DFT results

- Sr₂CuCl₄I₂ in I4/mmm, pressure: 3 GPa: r²SCAN (remark: doubtful) lattice constant a 7.212 Å, lattice constant c 10.06 Å, density 4.025 g/cm³, shortest distance from Cl to its first shell of neighbours 2.210 Å, longest distance from Cl to its first shell of neighbours 2.210 Å, change in volume -12.11 %
- Mo₃WS₅Se₃ in P3m1, +1.6% biaxial strain parallel to (0001): PBE+D3(BJ) lattice constant a 3.247 Å, lattice constant c 24.51 Å, density 6.448 g/cm³, mean distance to the nearest neighbour 2.446 Å, shortest distance from Mo to its first shell of neighbours 2.412 Å, longest distance from Mo to its first shell of neighbours 2.531 Å
- La₂Ni₂GaAs in Imm2: GGA-PBEsol lattice constant a 4.088 Å, lattice constant b 4.122 Å, lattice constant c 14.50 Å, density 7.339 g/cm³, mean distance to the nearest neighbour 2.628 Å
- Ge₃Si₃N₈ in C2, +2.25% biaxial strain parallel to (010): GGA-PBE lattice constant a 9.675 Å, lattice constant b 6.552 Å, lattice constant c 6.795 Å, density 4.474 g/cm³, mean distance to the nearest neighbour 1.790 Å, shortest distance from N to its first shell of neighbours 1.755 Å
- GeSi₃O₈ in Fmm2, pressure: 6 GPa: r²SCAN lattice constant a 5.286 Å, lattice constant b 12.51 Å, lattice constant c 12.72 Å, density 2.251 g/cm³, mean distance to the nearest neighbour 1.593 Å, shortest distance from Si to its first shell of neighbours 1.574 Å
- YInGa₂O₆ in P-3m1, -1.5% biaxial strain parallel to (0001): GGA-PBEsol lattice constant a 3.364 Å, lattice constant c 12.01 Å, density 6.198 g/cm³, mean distance to the nearest neighbour 1.994 Å, shortest distance from Ga to its first shell of neighbours 1.933 Å, longest distance from Ga to its first shell of neighbours 1.951 Å
- NbBi₂O₆ in Pbca: r²SCAN lattice constant a 5.398 Å, lattice constant b 5.433 Å, lattice constant c 16.77 Å, density 8.198 g/cm³, mean distance to the nearest neighbour 2.083 Å, shortest distance from Bi to its first shell of neighbours 2.218 Å [expt.: a = 5.426, b = 16.656, c = 5.428 Å (295 K, diffraction, on the paper's own axes)]
- W₄SeTe₇ in Pm: PBE+D3(BJ) lattice constant a 6.197 Å, lattice constant b 3.461 Å, lattice constant c 13.52 Å, density 9.781 g/cm³, mean distance to the nearest neighbour 2.721 Å, β of the conventional cell 91.86 °
- MnCoGe in P6₃/mmc: GGA-PBEsol lattice constant a 4.023 Å, lattice constant c 5.022 Å, density 8.801 g/cm³, mean distance to the nearest neighbour 2.385 Å, shortest distance from Co to its first shell of neighbours 2.322 Å, longest distance from Co to its first shell of neighbours 2.640 Å [expt.: a = 4.087, c = 5.316 Å (hexagonal Ni2In-type, X-ray diffraction)]
- In₂GaScN₄ in P3m1: GGA-PBEsol lattice constant a 3.436 Å, lattice constant c 11.07 Å, density 5.874 g/cm³, mean distance to the nearest neighbour 2.053 Å
- Cr₃P in I-4, +1% biaxial strain parallel to (001): GGA-PBE (remark: doubtful) lattice constant a 9.180 Å, lattice constant c 4.454 Å, density 6.618 g/cm³, mean distance to the nearest neighbour 2.312 Å, shortest distance from Cr to its first shell of neighbours 2.303 Å, longest distance from Cr to its first shell of neighbours 2.904 Å [expt.: unstrained Cr3P (Ni3P type, I-4): a = 9.144, c = 4.569 Å; unstrained Cr3P (tetragonal, I-4): density 6.2 g/cm³]
- Li₂TaNbO₆ in R3, -0.5% biaxial strain parallel to (0001): GGA-PBEsol lattice constant a 5.175 Å, lattice constant c 14.21 Å, density 5.801 g/cm³, mean distance to the nearest neighbour 1.943 Å, shortest distance from Nb to its first shell of neighbours 1.891 Å, longest distance from Nb to its first shell of neighbours 2.107 Å